DFT results

crystal	space group	system	theory	remark	result	measured
orthorhombic ordered Ti5Ge1.5Si1.5	Amm2	neutral point defect V_Ti (next to 2 Ge, 3 Si and 10 Ti), cell size N_atoms = 32	AM05	-	electronic DOS in a window of about ±0.4 eV centered on the Fermi energy 0.746 states/eV per atom	-
monoclinic Ag3Zn2F8	C2/m	(110) slab, t_film = 11.1 Å	PBEsol	-	ionization potential (IP) 7.01 eV	-
rhombohedral BiInO3	R3c	-	MACE-MPA-0 (machine-learned potential)	-	volume 15.0 Å3/atom	BiInO3 (Pna21): volume = 13.99 Å³/atom (diffraction)
monoclinic PbMn2I6	C2/m	two-dimensional (2D) nanosheet, layer count 2	r²SCAN+rVV10	-	net spin moment 1.11 μB/atom	-
orthorhombic MgSiO3 perovskite	-	point defect Cu_Mg, on 1 of 8 sublattice sites	LDA	doubtful: it includes the strain energy of another functional's geometry	energy of substitution 5.80 eV	-
tetragonal ordered CdSe0.5Te0.5	P4/nmm	(100) slab, t_film = 4.2 Å	r²SCAN	-	surface energy σ 0.30 J/m²	-
monoclinic InAl4P2As3	Cm	neutral point defect V_As (site 3 of 3), 30-atom supercell, elemental reference states	r²SCAN	-	defect formation enthalpy ΔHf 4.77 eV	-
orthorhombic W2MoGe3Si3	Fmm2	point defect Zn_Si (next to 1 Ge, 4 Mo, 4 Si and 1 W), on 1 of 12 sublattice sites	r²SCAN	-	energy of substitution 1.01 eV	-
monoclinic MgPb4Se5	C2/m	-	rev-vdW-DF2	-	computed band gap Eg 0.56 eV	-
CeCoC2	Cc	(010) surface, 10.4 Å film	r²SCAN+rVV10	-	electronic DOS in a window of about ±0.2 eV centered on the Fermi energy 1.291 states/eV per atom	-
Cs6AgAu3I2	C2	-	PBEsol	-	hole conductivity effective mass (directional harmonic mean) 1.952 m₀; mixing enthalpy with respect to C2/c Cs3Au2I and C2/c Cs3Ag2I 0.375 meV atom⁻¹	-
orthorhombic NaLi2AsO4	Pmn2_1	-	HSE06	-	computed maximum bandgap in the neighbourhood of the Fermi energy 6.154 eV; computed E_LUMO − E_HOMO 6.154 eV	-